Computed values

1. Cs2NaScF6 (Fm-3m, cubic): r2SCAN (remark: doubtful) harmonic mean of the directional hole effective masses 4.800 m₀
2. In4PAs3 (P-43m, cubic), uniaxial [111] strain of +1.6%, laterally clamped: r2SCAN average nearest-neighbor distance 2.614 Å, shortest P–neighbor distance in the first coordination shell 2.591 Å, longest P bond length in the first coordination shell 2.605 Å
3. BaSrZr2O6 (P4/mmm, tetragonal), +2.4% [001] uniaxial strain: MACE-MPA-0+D3(BJ) (machine-learned potential) cell volume per atom 15 A^3/atom
4. NbTi (Pm-3m): PBE cell volume per atom 18 A^3/atom
5. GeSiAs2O (Cc), -3.6% biaxial strain in the (100) plane, other dimensions held: PET-MAD-S 1.6 (machine-learned potential) strain energy per atom 10.60 meV atom⁻¹, average in-plane stress (σxx + σyy)/2 (tensile > 0) -2.481 GPa
6. Rb2SiF6 (Fm-3m, cubic), -0.5% [111] uniaxial strain: vdW-DF strain energy per atom 0.057 meV atom⁻¹, uniaxial tensile stress (negative in compression) -0.169 GPa
7. zinc-blende GaN (F-43m, cubic), +2.4% [001] uniaxial strain: revPBE+D3 strain energy per atom 3.261 meV atom⁻¹, uniaxial tensile stress (negative in compression) 3.935 GPa
8. YScInN3 (P3m1, trigonal): PBE density 6.149 g/cm³, average nearest-neighbor distance 2.332 Å, unit-cell edge length a 3.357 Å, cell parameter along the c axis 8.045 Å, ⟨d⟩ from the In site to its 6 NNs 2.371 Å
9. VSnS2Se2 (P3m1, trigonal), +1.6% biaxial (0001) strain at constant perpendicular cell length: PBE+D3(BJ) magnetization M 0.2 μB per atom
10. Bi2O3 (Fd-3m, cubic): CHGNet 0.3.0+D3(BJ) (machine-learned potential) cell volume per atom 18 A^3/atom; vs experiment: Bi2O3 (P-421c): volume 16.88 Å³/atom (diffraction)
11. MgSiN2 (R3m, rhombohedral): LDA (remark: without LO-TO splitting) highest optical phonon frequency at Γ 1063 cm^-1; vs experiment: MgSiN2 (wurtzite-derived orthorhombic, Pna21): highest zone-centre phonon 1026 cm⁻¹ (powder, Raman)
12. PbZrO2Se (P4/mmm): PBE electron effective mass m* 0.14 m₀